Simulation summary

* orthorhombic TiGe (Pnma): r2SCAN volume 15.9 Å^3/atom
* As2Se3 (Pnma), (301) surface: r²SCAN+D4 surface formation energy 0.21 J/m²
* tetragonal Ba₄CaGe (P4/nmm): r2SCAN total magnetic moment per atom 0.01 μB/atom
* rhombohedral MgCrP (R3̄m): r2SCAN shear modulus G 32 GPa, modulus of elasticity in tension 84 GPa
* trigonal Sn₂RuSe₆ (P3m1): r²SCAN+rVV10 ρ_calc 6.21 g/cm3, decomposition energy (negative if stable) 86 meV per atom, E_coh 3.71 eV atom⁻¹
* rhombohedral Ti₁₅MnC₈ (R3m): r2SCAN ΔH_f -0.69 eV atom⁻¹
* (001) orthorhombic NiRuTaTe₂ surface (Pnma), no spin: r²SCAN+rVV10 surface formation energy 0.23 J/m²
* CuMoO2 (R-3m): r²SCANh total magnetic moment per atom 0.00 μB/atom
* NiIn2O5 (Cmcm): r²SCAN+U ΔH_f -1.43 eV atom⁻¹
* monoclinic ZnGa₂Se₄ (zinc selenogallate) (P2₁/m): r²SCAN+rVV10 shear modulus G 20 GPa, modulus of elasticity in tension 52 GPa
* triclinic CuCoIn₂Se₅ (P1): r²SCAN+rVV10 (remark: the magnetic order is undecided) total magnetic moment per atom 0.03 μB/atom
* monoclinic ScBO₃ (scandium orthoborate) (P2₁): r2SCAN K_0 169 GPa [expt.: ScBO3 (R-3c): bulk modulus = 166 GPa (synchrotron powder XRD in a diamond anvil cell at room temperature)]
* tetragonal MgMnScO₄ (P4₁22): r²SCAN+U total magnetic moment per atom 0.00 μB/atom
* hexagonal Nb₂V₅ (P6/mmm): r2SCAN ΔH_f 0.04 eV atom⁻¹
* orthorhombic Zr₄O (Cmce): r2SCAN ρ_calc 6.59 g/cm3, decomposition energy (negative if stable) 13 meV per atom, E_coh 6.33 eV atom⁻¹, electronic density of states at the Fermi level N(E_F) 0.60 per eV per atom
* NaCl-type rubidium iodide: r2SCAN total magnetic moment per atom 0.00 μB/atom